Simulation summary

At the GGA-PBEsol level, SnGe2SiO8 (Cmmm) shows a lowest optical phonon at the zone centre (negative if imaginary) of 147.8 cm⁻¹, a mean electronic relative permittivity of 4.239 and a long-wavelength refractive index (mean over directions) of 2.059.
At the GGA-PBEsol level, tetragonal Hf4N3 (No. 139) ((001) biaxial strain, ε = +1%) shows a volume of 13.2 Å³/atom.
As measured, GaTe (C2/m) has a volume of 29.94 Å³/atom (diffraction). At the PBE+D3(BJ) level, hexagonal GaTe (P63/mmc) shows a volume of 29.9 Å³/atom.
At the PET-MAD-S 1.6 (machine-learned potential) level, orthorhombic TiNbSi2 (No. 71) (-2.4% [010] uniaxial strain) shows a lowest optical phonon at the zone centre (negative if imaginary) of 47.37 cm⁻¹.
When unstrained AlH3 (R-3c) is measured, the optical gap is 3.72 eV (powder, UV-vis diffuse reflectance absorption edge). At the RPBE level, AlH3 (Pnnm) (+2% uniaxial strain along [100]) shows a computed smallest direct gap of 3.406 eV.
At the r²SCAN level, NaMn8O13 (R-3) shows a largest spin moment on one atom of 3.870 μB.
According to GGA-PBE, wurtzite ZnS (P63mc) (+1% biaxial strain in the (0001) plane) has a strain normal to the (0001) plane of -0.568 %.
At the GGA-PBE level, trigonal Sn3Se4Te2 (No. 164) (remark: doubtful: it includes the strain energy of another functional's geometry) shows a formation energy of -0.23 eV/atom.
In experiments on TiO2 (P42/mnm), the volume is 10.41 Å³/atom (diffraction). According to DFT-LDA, orthorhombic TiO2 (No. 62) has a volume of 16.1 Å³/atom.
According to GGA-PBEsol, monoclinic Au4Ag (No. 12) (+1.5% [010] uniaxial strain) has a density of states within about 0.2 eV of the Fermi level of 0.269 states/eV per atom, an energy relative to the unstrained cell of 0.646 meV/atom and a uniaxial stress, positive in tension of 0.876 GPa.
When unstrained GaAs (cubic, F-43m) is measured, the band gap is 1.42 eV (direct). At the PBEsol+D3(BJ) level, zinc-blende GaAs (No. 216) ((110) biaxial strain, ε = +0.75%) shows a computed band gap of 0.49 eV.
At the r²SCAN level, SnSi3 (P3m1) (+1.2% uniaxial strain along [1-100]) shows a lattice constant a of 4.058 Å, a lattice constant c of 6.678 Å, a density of 3.566 g/cm³, a mean distance to the nearest neighbour of 2.424 Å, a shortest distance from Sn to its first shell of neighbours of 2.531 Å and a longest distance from Sn to its first shell of neighbours of 2.608 Å.
At the rigid-ion Morse (force field) level, monoclinic MgZn2O3 (No. 8) ((100) biaxial strain, ε = +2.4%) shows a volume of 12.0 Å³/atom.
At the optB88-vdW level, Mg4ZrN4 (P-43m) (+0.5% biaxial strain in the (001) plane) shows a volume of 13.7 Å³/atom.
According to PET-OMat-S+D3(BJ) (machine-learned potential), tetragonal ordered Hf0.5Zr0.5Se2 (No. 119) (-3% [001] uniaxial strain) has an energy relative to the unstrained cell of 3.507 meV/atom and a uniaxial stress, positive in tension of -1.533 GPa.
According to DFT-LDA, Si4C3Ge (Pmm2) (at 4 GPa) has a density of states within about 0.2 eV of the Fermi level of 0.124 states/eV per atom.
According to GGA-PBE, HfGeO4 (Cmmm) (-1.5% biaxial strain in the (001) plane) has an energy relative to the unstrained cell of 5.667 meV/atom and a mean in-plane stress, positive in tension of -5.447 GPa.
According to GGA-PBE, HgFeAl4O8 (F-43m) has a largest spin moment on one atom of 3.612 μB.
According to HSE, cubic Rb2DyCuCl6 (No. 225) has a largest spin moment on one atom of 4.905 μB.
According to GGA-PBEsol, GeBiSbTe4 (C2/m) has a formation energy of -0.02 eV/atom.
According to PET-OMat-S (machine-learned potential), hexagonal LaTiGa4 (No. 191) has an elastic constant C44 of 67.71 GPa, a Poisson's ratio (Hill average) of 0.288, a longitudinal speed of sound in a polycrystal of 4.386 km/s, a transverse speed of sound in a polycrystal of 2.393 km/s and an elastic Debye temperature of 294.6 K.
According to PET-MAD-S 1.6 (machine-learned potential), monoclinic In2GaAl3N6 (No. 8) has a formation energy of -0.93 eV/atom.
According to GGA-PBEsol, trigonal GaAlNP (No. 156) has a volume of 15.4 Å³/atom.
At the GGA-PBEsol level, cubic Fe3Zn (No. 221) shows an elastic constant C12 of 129.8 GPa, an elastic constant C44 of 131.7 GPa, a largest spin moment on one atom of 2.260 μB and a Poisson's ratio (Hill average) of 0.315.
According to GGA-PBE, trigonal ordered PbSi0.5Ge1.5 (No. 156) ((0001) biaxial strain, ε = +2%) has a lattice constant a of 4.419 Å, a lattice constant c of 10.68 Å, a density of 6.073 g/cm³, a mean distance to the nearest neighbour of 2.645 Å, a shortest distance from Pb to its first shell of neighbours of 2.729 Å and a longest distance from Pb to its first shell of neighbours of 2.765 Å.
At the GGA-PBEsol level, hexagonal Sc2Al (No. 194) shows a formation energy of -0.35 eV/atom.
At the r²SCAN level, trigonal HfGeSi2O8 (No. 156) (at 3 GPa) shows a change in volume of -2.303 %.
According to r²SCAN, a sheet of TaSe2 (uniaxial Δa/a0 = -0.75%, with a the shortest lattice vector) has a density of states within about 0.2 eV of the Fermi level of 0.765 states/eV per atom, an energy relative to the unstrained cell of 0.593 meV/atom and a uniaxial stress, positive in tension of -0.738 N/m.
At the GGA-PBE level, monoclinic ordered In0.75Ga0.25As (No. 6) shows a density of 5.270 g/cm³, a mean distance to the nearest neighbour of 2.588 Å, a lattice constant a of 7.054 Å, a lattice constant b of 4.287 Å, a lattice constant c of 7.438 Å and a β of the conventional cell of 90.01 °.
According to GGA-PBEsol, hexagonal WN (No. 194) has a longitudinal speed of sound in a polycrystal of 6.744 km/s, a transverse speed of sound in a polycrystal of 3.910 km/s and an elastic Debye temperature of 600.3 K.
At the GGA-PBE level, monoclinic InAlO3 (No. 12) (remark: doubtful) shows a hole mass (harmonic mean over directions) of 0.831 m_e.
At the PET-MAD-S 1.6 (machine-learned potential) level, Ga3NPAs (Cm) (-2% biaxial strain in the (001) plane) shows a volume of 17.1 Å³/atom.